Simulation summary

DFT-r2SCAN run on CuYPbSe3 [Cmcm] finished: density-of-states mass of the electrons = 2.29 mₑ, electron mass in the lightest direction = 0.46 mₑ, electron mass in the heaviest direction = 1.39 mₑ, electrons' distance to the next band at their edge = 0.71 eV, density-of-states mass of the holes = 1.53 mₑ, hole mass in the lightest direction = 0.56 mₑ
r2SCAN+rVV10 run on CsLuCdSe3 [Cmcm] finished: volume = 30.2 Å³/atom
DFT-r2SCAN run on Pd2LaLi2 [I4/mmm] finished: phonon-limited resistivity at 300 K = 16.1 μΩ cm
DFT-HSE06 run on SnYSbO6 [P312] finished: volume = 13.0 Å³/atom
r2SCAN+rVV10 run on Pb4BaS5 [I4/m] finished: mean mass of the heavier carrier = 0.48 mₑ
DFT-r2SCAN run on GaLaBa2O5 [Ama2] finished: electronic permittivity by r2SCAN = 4.06
DFT-r2SCAN run on YPb2SbO6 [C2/c] finished: formation energy = -2.07 eV/atom
a relaxation time of 10 fs in r2SCAN with spin-orbit coupling run on ZnNdSbO [P4/nmm], temperature: 600, doping: 20 finished: peak power factor with electrons at 600 K for 10 fs = 10.3 μW/(cm K²), peak power factor with holes at 600 K for 10 fs = 36.9 μW/(cm K²)
r2SCAN+D4 run on Ga5ZnSe6 [P-3m1] finished: net magnetic moment = 0.00 μB/atom
DFT-r2SCAN run on OsLiO2Cl2 [I-4m2] (remark: the magnetic order is undecided) finished: largest atomic moment = 0.05 μB, magnetisation = 0.02 T, size of the spin polarisation at Fermi level = 1 %, lead of parallel spins over the best other order = 0.0 meV per magnetic atom
a learned potential, which relaxed it where DFT didn't run on Ga4MgSb5 [R3m] finished: volume, as a learned potential alone relaxes it = 29.13 Å³ per atom, formation energy, as a learned potential alone relaxes it = -0.184 eV per atom, energy above rivals, as a learned potential alone relaxes it = 74 meV per atom
DFT-r2SCAN run on ScO(OH)·H2O [P2_1] finished: volume = 9.5 Å³/atom
r2SCAN+rVV10 run on HgMgCs2Br6 [Fm-3m] finished: density-of-states mass of the electrons = 0.20 mₑ, electron mass in the lightest direction = 0.21 mₑ, electron mass in the heaviest direction = 0.21 mₑ, electrons' distance to the next band at their edge = 4.53 eV, density-of-states mass of the holes = 6.83 mₑ, hole mass in the lightest direction = 1.95 mₑ
DFT-PBEsol run on MgGa2ZrN4 [R3m] finished: net magnetic moment = 0.00 μB/atom
r2SCAN, from the Fermi surface run on Y5Pt2 [C2/c] finished: mean plasma frequency = 1.92 eV
r2SCAN+rVV10 run on MgCN2 [R-3m] finished: calculated band gap = 4.24 eV
r2SCAN+U run on InNi2SbO6 [R3] finished: volume = 11.1 Å³/atom
r2SCANh run on CuY3O6 [P-1] finished: volume = 12.8 Å³/atom
r2SCAN+rVV10 run on matlockite-type PbBrF finished: volume = 21.9 Å³/atom; vs expt.: volume 22.10 Å³/atom (diffraction)
r2SCAN+rVV10 run on GaNaSeS [Fmmm] finished: lowest optical vibration = 44 cm⁻¹, highest vibration at Γ, with the longitudinal shift = 376 cm⁻¹, frequency of Na in step with its own copies = 124 cm⁻¹
r2SCAN+rVV10 run on ZrNBr [I-4m2] (remark: without LO-TO splitting) finished: highest zone-center phonon frequency = 678 cm-1
DFT-r2SCAN run on PdGeSb [P213] finished: volume = 20.8 Å³/atom
r2SCAN+rVV10 run on ScNaCs2H6 [Fm-3m] finished: net magnetic moment = 0.00 μB/atom
DFT-r2SCAN run on LaIrAsO [P4/nmm] finished: density = 9.65 g/cm³, energy above competing phases = -72 meV/atom, cohesive energy = 6.24 eV/atom, states at Fermi level = 0.28 per eV per atom
r2SCAN+rVV10 run on NiBa2H6 [C2/m] finished: density = 4.33 g/cm³, energy above competing phases = 46 meV/atom, cohesive energy = 3.08 eV/atom
r2SCAN+rVV10 run on Tl2NaKSe4 [I422] finished: net magnetic moment = 0.00 μB/atom
DFT-r2SCAN run on MgReC2 [R-3m] finished: formation energy = 0.41 eV/atom
DFT-r2SCAN run on Sr2Tl2N [Pmmn] finished: share of sunlight that a flat surface absorbs = 44 %, plasmonic quality −ε1/ε2 at 633 nm = 0.00, reflectance at 633 nm = 55 %, transmittance of daylight through a film 10 nm thick = 26 %
DFT-r2SCAN run on ReWZr [Imma] finished: formation energy = -0.29 eV/atom
DFT-r2SCAN run on Sr7H12Br2 [P-6] finished: net magnetic moment = 0.00 μB/atom
DFT-r2SCAN run on Ni9Zn3Na4O16 [P-1] (remark: the magnetic order is undecided) finished: largest atomic moment = 1.61 μB, lead of parallel spins over the best other order = -55 meV per magnetic atom
DFT-r2SCAN run on Ti2Ni3Ge [P63/mmc] finished: volume = 12.8 Å³/atom